Calculated properties

| Compound | Space group | System | Method | Remark | Result | lab value |
|---|---|---|---|---|---|---|
| La2Y3LuO9 | P3m1 | +1.6% biaxial strain in the (10-10) plane, other dimensions held | HSE | - | computed band gap 5.6 eV | - |
| ordered MoTe1.75Se0.25 | Cm | - | r2SCAN+rVV10 | - | shortest distance from Te to its first shell of neighbours 2.716 Å; longest distance from Te to its first shell of neighbours 2.736 Å | - |
| Ti4O5 | I4/m | -1% biaxial strain in the (100) plane | PET-OMat-S (machine-learned potential) | - | energy relative to the unstrained cell 1.942 meV/atom; mean in-plane stress, positive in tension -2.841 GPa | - |
| ordered Zn0.2Hg0.8S0.4Se0.6 | Imm2 | - | PET-MAD-S 1.6 (machine-learned potential) | - | shear modulus (Hill average) 15.47 GPa; Young's modulus (Hill average) 42.23 GPa; Poisson's ratio (Hill average) 0.365; longitudinal speed of sound in a polycrystal 3.168 km/s; transverse speed of sound in a polycrystal 1.462 km/s; elastic Debye temperature 163.8 K | - |
| gray arsenic | R-3m | +1.5% uniaxial strain along [11-20] | r2SCAN+rVV10 | doubtful: the k-mesh, or the interpolation on it, may be too coarse | density of states within about 0.2 eV of the Fermi level 0.073 states/eV per atom | - |
| MnCo2Ge | Fm-3m | -1% biaxial strain in the (111) plane | HISS | - | computed band gap 0.0 eV | unstrained MnCo2Ge (L21 Heusler, Fm-3m): band gap 0 eV (metallic, no gap) |
| PuPd3C | Pm-3m | - | GGA-PBEsol | - | lowest optical phonon at the zone centre (negative if imaginary) -54.16 cm⁻¹ | - |
| PdNiAu6 | I4/mmm | +2% biaxial strain in the (001) plane | EAM (force field) | - | energy relative to the unstrained cell 3.133 meV/atom; mean in-plane stress, positive in tension 1.442 GPa | - |